Computed values

* La2CrO6 (Fm-3m): DFT (PBE) magnetic moment 0.00 Bohr magnetons per atom
* hexagonal MnCoGe (P63/mmc): DFT (PBE) magnetic moment 0.00 Bohr magnetons per atom; vs measured: net moment 0.927 μB/atom